Calculated properties

Formula, Symmetry, Functional, Volume [Å³/atom], measured
Al2In2PAs2Sb, "Pmm2, No. 25", PBEsol+D3(BJ), 25.3, -
MgZn4O5 (magnesium zinc oxide), "Cm, No. 8", SevenNet-0 (machine-learned potential), 12.4, -
Ti2NbCN2, Immm, DFT (PBEsol), 9.9, -
Cd2TeSe, "P-4m2, No. 115", PET-MAD-S 1.6 (machine-learned potential), 32.0, -
ScAuSi, P-6m2, r2SCAN meta-GGA, 17.7, volume = 17.42 Å³/atom (diffraction)
In2SeS, "P3m1, No. 156", PBE+D3(BJ), 27.7, -
TaSnS2 (tantalum tin sulfide), "P63/mmc, No. 194", DFT (PBEsol), 20.4, volume = 20.49 Å³/atom (diffraction)
Rh2Al9 intermetallic, "P21/c, No. 14", SevenNet-0 (machine-learned potential), 16.3, volume = 16.11 Å³/atom (diffraction)
HfSnSiGeO8, "Imm2, No. 44", MACE-MPA-0 (machine-learned potential), 10.7, -
Ga3AsP2, "Cmc21, No. 36", GFN1-xTB (tight binding), 22.9, -
Ba2Pb2ZrNb3O12, "I4mm, No. 107", DFT (PBEsol), 13.6, -
Hf2BO, "R-3m, No. 166", MACE-MPA-0 (machine-learned potential), 13.2, -